At the DFT-r2SCAN level, tetragonal AlCoMn₂ (space group P4₂/mnm, No. 136) shows a maximum local moment m_max of 3.47 μ_B, a magnetic polarization J of 0.00 T, an abs((N_↑ − N_↓)/(N_↑ + N_↓)) at EF of 0.00 % and an energetic preference for ferromagnetism over the lowest-lying alternative ordering of -160 meV per magnetic atom. Measurements on AlCoMn2 (F-43m) find a saturation moment per atom of 0.4825 μB (polycrystal, spontaneous magnetisation from isotherms at 2 K up to 10 T).
According to DFT-r2SCAN, trigonal Ni₁₆O₃₁F (space group P3m1, No. 156) (remark: the magnetic order is undecided) has a total magnetic moment per atom of 0.02 μB/atom.
According to r²SCAN+rVV10, monoclinic P₂O₅ (space group P2₁/m, No. 11) has a bulk modulus K of 34 GPa. Measurements on P2O5 (amorphous) find a bulk modulus of 25.3 GPa.
At the DFT-r2SCAN level, orthorhombic NbTi₂Na₂Te₅ (space group Pmm2, No. 25) shows a volume of 25.6 A^3/atom.